Computed values

Crystal; Symmetry; System; measured; Method; Remark; Volume [Å³ per atom]
CuCrAsI; R3m; -; -; PBE; -; 22.9
Ga2TeSe; P-6m2; -; -; PBE+D3(BJ); -; 27.3
WS2; P21/c; -; WS2 (R3m): volume = 17.74 Å³/atom (diffraction); GFN1-xTB (tight binding); -; 17.1
zinc-blende CdS; F-43m; -; volume = 24.81 Å³/atom (diffraction); PET-OMat-S+D3(BJ) (machine-learned potential); -; 25.2
Al3PAsSb; Cm; -; -; PET-MAD-S 1.6+D3(BJ) (machine-learned potential); -; 23.7
PbCdSSe; R3m; -; -; rev-vdW-DF2; -; 24.7
Sr2ScS3F; I4mm; -; -; SevenNet-0 (machine-learned potential); -; 24.6
Ti2CN; R-3m; (0001)-plane biaxial strain: +1.5%; -; LDA; -; 9.6
Pt6GaSb; P4/mmm; -; -; PBE; -; 16.2
GaAlPAs; Pmm2; -0.8% uniaxial strain along [010]; -; PBEsol; -; 21.4
MoGeSi; I4mm; (001)-plane biaxial strain: +0.8%; -; PBEsol; -; 14.2
PdSe2; Pa-3; -0.5% biaxial strain in the (111) plane; unstrained PdSe2 (Pbca): volume = 21.20 Å³/atom (diffraction); PBE; -; 20.5
SnSi2; C2/m; -; -; GFN1-xTB (tight binding); -; 24.9
YH3O3; P63; -; YH3O3 (P63/m): volume = 8.59 Å³/atom (diffraction); PBE; doubtful; 8.8
Al3PAs2; P3m1; pressurized to 1 GPa; -; GFN1-xTB (tight binding); -; 21.2
FeB4 (iron tetraboride); Pnnm; (100)-plane biaxial strain: -1.6%; unstrained FeB4 (Pnnm): volume = 7.28 Å³/atom (diffraction); LDA; -; 6.8